Computed values

We ran PBEsol on palmierite (K2O8PbS2) and found that its volume per atom is 13.9 Å³ per atom. In experiments on it, the volume is 13.72 Å³/atom (diffraction). When Li2SbTl (Fm-3m, #225) is calculated with r2SCANh, the volume per atom is 21.7 Å³ per atom. We ran r²SCAN on Co2Ga3Ru (P4/mmm, #123) and found that its volume per atom is 12.2 Å³ per atom. We ran PET-OMAD-S (machine-learned potential) on CdSnZn2Te4 (I-4) and found that its volume per atom is 33.2 Å³ per atom. We ran r2SCAN+SOC on Pb3Si (Pmma, #51) and found that its volume per atom is 35.7 Å³ per atom. When AlBCu2Se4 (I-4, #82) is calculated with mBEEF, the volume per atom is 19.2 Å³ per atom. When Al2As3Ga (P3m1, #156) is calculated with PET-OMat-S (machine-learned potential), the volume per atom is 23.6 Å³ per atom. We ran PBEsol on HfPdSi (P-62m, #189) and found that its volume per atom is 15.8 Å³ per atom. Measurements on HfPdSi (Pnma) find a volume of 16.05 Å³/atom (diffraction). When KScO2 (P63/mmc) is calculated with r2SCAN+D3(BJ)-ATM, the volume per atom is 13.5 Å³ per atom. We ran MACE-MPA-0 (machine-learned potential) on O5Os2 (C2/m, #12) and found that its volume per atom is 12.4 Å³ per atom. We ran r²SCAN on ordered ZnS0.25Te0.75 (Amm2, #38) and found that its volume per atom is 26.2 Å³ per atom. When hexagonal diamond Si (P63/mmc) is calculated with GFN1-xTB (tight binding), the volume per atom is 22.0 Å³ per atom. Experimentally, Si (Fd-3m) has a volume of 20.02 Å³/atom (300 K, diffraction). When AlMg2Ti (F222, #22) is calculated with PBEsol (remark: doubtful: it relaxed to a cell whose proportions differ from the given one's by over 8%), the volume per atom is 18.4 Å³ per atom. When CdHgZn2Se4 (P3m1) is calculated with r²SCAN, the volume per atom is 25.9 Å³ per atom. We ran r²SCAN on Ge4MoSi4WZr2 (C222, #21) and found that its volume per atom is 16.0 Å³ per atom. We ran r²SCAN on Hg3STe3Zn (R3m, #160) (+1.2% biaxial strain in the (11-20) plane) and found that its volume per atom is 31.5 Å³ per atom.